Calculated properties

LDA predicts that VC<sub>2</sub> (#191) (constrained to the VB<sub>2</sub> lattice) has a calculated band gap of 0.00 eV.

GGA-PBEsol gives Al<sub>3</sub>Ta<sub>3</sub>C<sub>5</sub> (#194) (uniaxially strained by -1% along [1-100]) a volume of 11.0 Å³ per atom.

SevenNet-0 (machine-learned potential) gives 2H-barium manganite (#194) ((10-10) biaxial strain, ε = +2%) (remark: not the ground state) a volume of 14.8 Å³ per atom. In the lab, unstrained BaMnO3 (P63/mmc) shows a volume of 13.54 Å³/atom (diffraction).

PW91 predicts that Ti<sub>2</sub>Nb<sub>2</sub>CN<sub>3</sub> (#65) (uniaxially strained by -2.25% along [001]) has a calculated band gap of 0.00 eV.

LDA predicts that Mg2HfZrO6 (P4/mmm) has a formation energy of -2.91 eV per atom.

PBE+D3(BJ) gives 2H-WSSe (P63mc) a formation energy of -0.75 eV per atom.

GGA-PBEsol gives an atomically thin sheet of In<sub>3</sub>Se<sub>2</sub>S (biaxially strained in plane by +1.5%) a calculated smallest direct gap of 1.531 eV.

LDA predicts that ordered Cd<sub>0.5</sub>Zn<sub>0.5</sub>S (#115) has a lattice constant a of 3.890 Å, a lattice constant c of 5.605 Å, a density of 4.735 g/cm³, a mean distance to the nearest neighbour of 2.358 Å, a shortest distance from Cd to its first shell of neighbours of 2.486 Å and a longest distance from Cd to its first shell of neighbours of 2.486 Å.

HSE03 gives Cs2LiInCl6 (Fm-3m) a calculated band gap of 3.88 eV.

EAM (force field) predicts that Nb (Im-3m) (at 4 GPa) has a volume of 17.7 Å³ per atom. When Nb (Im-3m) at ambient pressure is measured, the volume is 17.98 Å³/atom (diffraction).

r²SCAN gives LaIn2Sn (P4/mmm) (on the lattice of LaSnPb2) a bulk modulus of 39 GPa.

WC predicts that ZnCaO<sub>2</sub> (#160) has a formation energy of -2.06 eV per atom.

MACE-MPA-0 (machine-learned potential) gives Zr<sub>2</sub>CB (#123) a bulk modulus of 207 GPa.

PET-OMat-S (machine-learned potential) predicts that cubic sodium tungstate has a volume of 14.3 Å³ per atom. Measurements on it find a volume of 13.59 Å³/atom (298 K, diffraction).

GGA-PBE gives SnHf<sub>2</sub>Sr<sub>3</sub>O<sub>9</sub> (#123) a lattice constant a of 4.137 Å, a lattice constant c of 12.35 Å, a density of 6.936 g/cm³, a mean distance to the nearest neighbour of 2.229 Å, a shortest distance from O to its first shell of neighbours of 2.045 Å and a longest distance from O to its first shell of neighbours of 2.068 Å.

MS2 gives an atomically thin sheet of Bi<sub>2</sub>SnTe<sub>4</sub> (constrained to the GeBi<sub>2</sub>Te<sub>4</sub> lattice) a calculated band gap of 0.81 eV.

GGA-PBE predicts that TiGeSi (#22) (uniaxially strained by -3% along [100]) has a density of states within about 0.2 eV of the Fermi level of 0.380 states/eV per atom.

GGA-PBEsol predicts that CuCoBa<sub>2</sub>O<sub>6</sub> (#164) (uniaxially strained by -3% along [0001]) (remark: doubtful) has a largest spin moment on one atom of 0.647 μB, an energy relative to the unstrained cell of 5.777 meV/atom and a uniaxial stress, positive in tension of -7.572 GPa.

rev-vdW-DF2 gives ordered Si<sub>0.75</sub>Ge<sub>0.25</sub>O<sub>2</sub> (#148) a calculated band gap of 2.79 eV.

GGA-PBEsol predicts that PbInPtCd (#216) has a volume of 21.4 Å³ per atom.

HSE06@PBE gives hafnium oxysulfide (#198) a calculated band gap of 4.11 eV.

GGA-PBEsol predicts that Ni<sub>2</sub>CoSi<sub>6</sub> (#71) (ε<sub>biax</sub> = +3% in the (001) plane, all other strains zero) has a density of states within about 0.2 eV of the Fermi level of 0.183 states/eV per atom, an energy relative to the unstrained cell of 26.54 meV/atom and a mean in-plane stress, positive in tension of 10.27 GPa.

GGA-PBE gives Mn<sub>2</sub>PBr (#187) a density of states within about 0.4 eV of the Fermi level of 0.684 states/eV per atom, a spin polarisation near the Fermi level of -46.90 % and a largest spin moment on one atom of 4.261 μB.

PET-OMat-S (machine-learned potential) predicts that CuCo5S8 (F-43m) has a volume of 14.8 Å³ per atom.

GGA-PBEsol gives GeSiO4 (Cmmm) (-2.4% uniaxial strain along [001]) an energy relative to the unstrained cell of 8.400 meV/atom and a uniaxial stress, positive in tension of -12.98 GPa.

GGA-PBE gives Mg2Pb (Fm-3m) (+1.5% biaxial strain in the (001) plane, other dimensions held) an energy relative to the unstrained cell of 2.977 meV/atom and a mean in-plane stress, positive in tension of 1.078 GPa.

GGA-PBEsol predicts that LuEuCl<sub>6</sub> (#174) has a magnetic moment of 0.75 μB per atom.

LAK gives lead zirconate (#99) (remark: doubtful: it includes the strain energy of another functional's geometry) a formation energy of -2.84 eV per atom.

GGA-PBE gives TlCuO<sub>2</sub> (#166) a volume of 16.1 Å³ per atom.

LDA gives CdPbSSe (#156) a calculated smallest direct gap of 0.708 eV.

MACE-MPA-0 (machine-learned potential) predicts that bct tin (#139) has a volume of 27.4 Å³ per atom. As measured, Sn (I4/mmm) has a volume of 29.51 Å³/atom (diffraction).

GGA-PBE gives Ni<sub>3</sub>Nd<sub>4</sub>Si (#155) a lattice constant a of 7.080 Å and a lattice constant c of 25.11 Å.